At the PET-OMat-S (machine-learned potential) level, Ba₃ZrTi₂O₉ in Cmm2, no. 35 ((100) in-plane biaxial strain of +0.8%) shows a cell volume per atom of 14.2 Å^3/atom.
According to r2SCAN, Pd2Ni2GeSi3 in Pm has a cell volume per atom of 13.8 Å^3/atom.
At the GFN1-xTB (tight binding) level, c-boron phosphide ((111) in-plane biaxial strain of -3%) shows a cell volume per atom of 11.4 Å^3/atom. In experiments on unstrained BP (F-43m), the volume is 11.68 Å³/atom (diffraction).
At the PBE level, lithium metatitanate in Immm, no. 71 shows a cell volume per atom of 8.8 Å^3/atom. In experiments on Li2TiO3 (C2/c), the volume is 8.86 Å³/atom (diffraction).
According to PET-OMAD-S (machine-learned potential), CdAs2O6 in P-31m (+1% biaxial strain in the (0001) plane) has a cell volume per atom of 11.5 Å^3/atom. When unstrained CdAs2O6 (P-31m) is measured, the volume is 10.91 Å³/atom (293 K, diffraction).
At the optB88-vdW level, Ta₃VS₁₀ in Pmm2, no. 25 (P = 4 GPa) shows a cell volume per atom of 21.1 Å^3/atom.
According to PBE, Ba2NBr in R-3m has a cell volume per atom of 30.0 Å^3/atom.
According to LDA, NaCl-type strontium telluride has a cell volume per atom of 34.7 Å^3/atom.
According to PBEsol, NbZr₂Ta₅Si₄ in Cmm2, no. 35 has a cell volume per atom of 16.5 Å^3/atom.
At the PET-OMAD-S (machine-learned potential) level, PtCu5 in Cmmm (+2% uniaxial strain along [001]) shows a cell volume per atom of 12.0 Å^3/atom.
According to PBEsol, GeSiO₄ in P-6m2, no. 187 has a cell volume per atom of 18.9 Å^3/atom.
At the PBE level, VOsGe in Cm, no. 8 shows a cell volume per atom of 14.6 Å^3/atom.
According to PBEsol, HfTa3Nb2N6 in P3m1 has a cell volume per atom of 10.6 Å^3/atom.
At the SevenNet-0 (machine-learned potential) level, CsNbS₃ in Pm-3m, no. 221 shows a cell volume per atom of 24.0 Å^3/atom.
According to PBEsol, Ge3P4 in P63/m has a cell volume per atom of 23.0 Å^3/atom.
At the PBE level, MgZnTe2 in Cm (Cm order with 54% unlike pairs) shows a cell volume per atom of 31.8 Å^3/atom.